We ran DFT (PBEsol) on tetragonal HfSb₂ in #140 and found that its ν (Hill average) is 0.267, its polycrystalline longitudinal elastic wave velocity vl is 4.139 km/s, its polycrystalline transverse sound velocity is 2.334 km/s and its Debye temperature from elastic constants is 271.4 K. We ran DFT (PBEsol) on Fe8Co3Ni in C2/m and found that its ν (Hill average) is 0.314, its polycrystalline longitudinal elastic wave velocity vl is 6.254 km/s, its polycrystalline transverse sound velocity is 3.259 km/s and its Debye temperature from elastic constants is 487.2 K. When Na3AgBr3I in Pm-3m is calculated with PBE0, the ν (Hill average) is 0.292, the polycrystalline longitudinal elastic wave velocity vl is 3.036 km/s, the polycrystalline transverse sound velocity is 1.644 km/s and the Debye temperature from elastic constants is 180.1 K. We ran DFT-LDA on cubic LiTiRhPb in #216 and found that its ν (Hill average) is 0.338, its polycrystalline longitudinal elastic wave velocity vl is 4.587 km/s, its polycrystalline transverse sound velocity is 2.267 km/s and its Debye temperature from elastic constants is 305.3 K. We ran DFT (PBEsol) on K2SF6 in Fm-3m and found that its ν (Hill average) is 0.294, its polycrystalline longitudinal elastic wave velocity vl is 3.466 km/s, its polycrystalline transverse sound velocity is 1.873 km/s and its Debye temperature from elastic constants is 250.3 K. When cubic Sr₂Si in #225 is calculated with r2SCAN meta-GGA, the ν (Hill average) is 0.238, the polycrystalline longitudinal elastic wave velocity vl is 4.342 km/s, the polycrystalline transverse sound velocity is 2.546 km/s and the Debye temperature from elastic constants is 252.1 K. When cubic KPd₂H in #227 is calculated with optB88-vdW, the ν (Hill average) is 0.376, the polycrystalline longitudinal elastic wave velocity vl is 3.679 km/s, the polycrystalline transverse sound velocity is 1.638 km/s and the Debye temperature from elastic constants is 211.8 K. When Sr2NiCu in R3m is calculated with DFT (PBEsol), the ν (Hill average) is 0.310, the polycrystalline longitudinal elastic wave velocity vl is 3.126 km/s, the polycrystalline transverse sound velocity is 1.639 km/s and the Debye temperature from elastic constants is 178.2 K. We ran SevenNet-l3i5 (machine-learned potential) on cubic Pb₂AlNbO₆ in #225 and found that its ν (Hill average) is 0.299, its polycrystalline longitudinal elastic wave velocity vl is 5.718 km/s, its polycrystalline transverse sound velocity is 3.059 km/s and its Debye temperature from elastic constants is 438.1 K. We ran HSE06 hybrid DFT on cubic perovskite CaNbO₃ in #221 and found that its ν (Hill average) is 0.333, its polycrystalline longitudinal elastic wave velocity vl is 7.931 km/s, its polycrystalline transverse sound velocity is 3.971 km/s and its Debye temperature from elastic constants is 569.3 K. We ran SOGGA11 on cubic RhAl₃ in #223 and found that its ν (Hill average) is 0.240, its polycrystalline longitudinal elastic wave velocity vl is 6.705 km/s, its polycrystalline transverse sound velocity is 3.922 km/s and its Debye temperature from elastic constants is 526.4 K. When orthorhombic Y₂PtCu in #38 is calculated with DFT (PBEsol), the ν (Hill average) is 0.354, the polycrystalline longitudinal elastic wave velocity vl is 3.958 km/s, the polycrystalline transverse sound velocity is 1.883 km/s and the Debye temperature from elastic constants is 227.9 K. When cubic Ag₃BiSe₄ in #215 is calculated with HSE06 hybrid DFT, the ν (Hill average) is 0.381, the polycrystalline longitudinal elastic wave velocity vl is 3.076 km/s, the polycrystalline transverse sound velocity is 1.347 km/s and the Debye temperature from elastic constants is 148.1 K. When cubic Sc₃GeO in #221 is calculated with DFT-LDA, the ν (Hill average) is 0.330, the polycrystalline longitudinal elastic wave velocity vl is 6.258 km/s, the polycrystalline transverse sound velocity is 3.154 km/s and the Debye temperature from elastic constants is 423.5 K. We ran HSE06 hybrid DFT on cubic V₆WGe in #200 and found that its ν (Hill average) is 0.319, its polycrystalline longitudinal elastic wave velocity vl is 6.254 km/s, its polycrystalline transverse sound velocity is 3.225 km/s and its Debye temperature from elastic constants is 451.2 K. When cubic PbNbO₃ in #221 is calculated with DFT (PBEsol), the ν (Hill average) is 0.418. We ran DFT (PBEsol) on cubic K₃TeH in #221 and found that its ν (Hill average) is 0.199, its polycrystalline longitudinal elastic wave velocity vl is 3.501 km/s, its polycrystalline transverse sound velocity is 2.146 km/s and its Debye temperature from elastic constants is 228.0 K. We ran DFT-LDA on CsCl-type CsI and found that its ν (Hill average) is 0.252, its polycrystalline longitudinal elastic wave velocity vl is 2.450 km/s, its polycrystalline transverse sound velocity is 1.410 km/s and its Debye temperature from elastic constants is 133.2 K. In experiments on it, the Poisson's ratio is 0.265 (isotropic value compiled from measured elastic data), the longitudinal speed of sound is 2.225 km/s (CsCl type, 286 K, Hill average of single-crystal elastic constants, ultrasonic pulse), the transverse speed of sound is 1.276 km/s (CsCl type, 286 K, Hill average from single-crystal constants, ultrasonic pulse) and the Debye temperature is 127 K (CsCl type, 298 K). We ran DFT (PBEsol) on cubic Sc₆Sn₂C in #225 and found that its ν (Hill average) is 0.245, its polycrystalline longitudinal elastic wave velocity vl is 5.580 km/s, its polycrystalline transverse sound velocity is 3.242 km/s and its Debye temperature from elastic constants is 394.7 K. We ran r2SCAN meta-GGA on cubic LaAuSn in #216 and found that its ν (Hill average) is 0.322, its polycrystalline longitudinal elastic wave velocity vl is 3.603 km/s, its polycrystalline transverse sound velocity is 1.847 km/s and its Debye temperature from elastic constants is 202.5 K. We ran SG4 on cubic Ti₃SnC in #221 and found that its ν (Hill average) is 0.375, its polycrystalline longitudinal elastic wave velocity vl is 5.985 km/s, its polycrystalline transverse sound velocity is 2.678 km/s and its Debye temperature from elastic constants is 366.4 K. When cubic ordered Mo₀.₅W₀.₅V₂ in #216 is calculated with DFT (PBEsol), the ν (Hill average) is 0.332, the polycrystalline longitudinal elastic wave velocity vl is 6.109 km/s, the polycrystalline transverse sound velocity is 3.062 km/s and the Debye temperature from elastic constants is 425.8 K. We ran DFT (PBEsol) on cubic SrPdF₆ in #225 and found that its ν (Hill average) is 0.342. When cubic LiHfCu₄ in #216 is calculated with HSE06 hybrid DFT, the ν (Hill average) is 0.299, the polycrystalline longitudinal elastic wave velocity vl is 4.510 km/s, the polycrystalline transverse sound velocity is 2.416 km/s and the Debye temperature from elastic constants is 333.1 K. We ran DFT (PBEsol) on cubic NbCoCu₄ in #216 and found that its ν (Hill average) is 0.327, its polycrystalline longitudinal elastic wave velocity vl is 5.717 km/s, its polycrystalline transverse sound velocity is 2.897 km/s and its Debye temperature from elastic constants is 420.9 K. When half-Heusler ScPtSb in #216 is calculated with PET-OMAD-S (machine-learned potential), the ν (Hill average) is 0.292, the polycrystalline longitudinal elastic wave velocity vl is 4.356 km/s, the polycrystalline transverse sound velocity is 2.361 km/s and the Debye temperature from elastic constants is 284.5 K. When cubic TaRh₇ in #225 is calculated with DFT (PBEsol), the ν (Hill average) is 0.263, the polycrystalline longitudinal elastic wave velocity vl is 6.158 km/s, the polycrystalline transverse sound velocity is 3.493 km/s and the Debye temperature from elastic constants is 481.0 K. We ran DFT-LDA on cubic Ba₂ZrNbO₆ in #225 and found that its ν (Hill average) is 0.279, its polycrystalline longitudinal elastic wave velocity vl is 6.898 km/s, its polycrystalline transverse sound velocity is 3.818 km/s and its Debye temperature from elastic constants is 526.8 K. When YZrAl4 in F-43m is calculated with SOGGA, the ν (Hill average) is 0.174, the polycrystalline longitudinal elastic wave velocity vl is 7.092 km/s, the polycrystalline transverse sound velocity is 4.457 km/s and the Debye temperature from elastic constants is 552.9 K. We ran DFT (PBEsol) on cubic W₃Ir in #223 and found that its ν (Hill average) is 0.315, its polycrystalline longitudinal elastic wave velocity vl is 5.140 km/s, its polycrystalline transverse sound velocity is 2.670 km/s and its Debye temperature from elastic constants is 357.9 K. When rock-salt CaSe is calculated with DFT-LDA, the ν (Hill average) is 0.230, the polycrystalline longitudinal elastic wave velocity vl is 5.162 km/s, the polycrystalline transverse sound velocity is 3.057 km/s and the Debye temperature from elastic constants is 347.8 K. We ran DFT-LDA on cubic Ba₂AlTaO₆ in #225 and found that its ν (Hill average) is 0.242, its polycrystalline longitudinal elastic wave velocity vl is 6.647 km/s, its polycrystalline transverse sound velocity is 3.875 km/s and its Debye temperature from elastic constants is 555.5 K.